With r2SCAN+rVV10, we obtain for C16H15BrN2OS2 in No. 2 a mean atomic volume of 10.5 Å3/atom.
With r2SCAN+U, we obtain for OsNiRb2O6 in No. 164 a mean atomic volume of 16.0 Å3/atom.
With r2SCAN meta-GGA, we obtain for ZnCuY3 in No. 63 a mean atomic volume of 24.1 Å3/atom.
Calculations on Zn2Mg2Sc3 in No. 12 with r2SCAN meta-GGA yield a mean atomic volume of 20.4 Å3/atom.
Calculations on Ca3Rb4H10 in No. 139 with r2SCAN meta-GGA yield a mean atomic volume of 19.6 Å3/atom.
Calculations on V4CsSe8O24Cl in No. 79 with r2SCAN+U yield a mean atomic volume of 15.6 Å3/atom. Experiment gives it a volume of 15.24 Å³/atom (100 K, diffraction).
Calculations on FeLiRbSe2 in No. 119 with r2SCAN meta-GGA yield a mean atomic volume of 24.5 Å3/atom.
Calculations on Cr2Tl2GeSe6 in No. 12 with r2SCAN+rVV10 yield a mean atomic volume of 24.7 Å3/atom.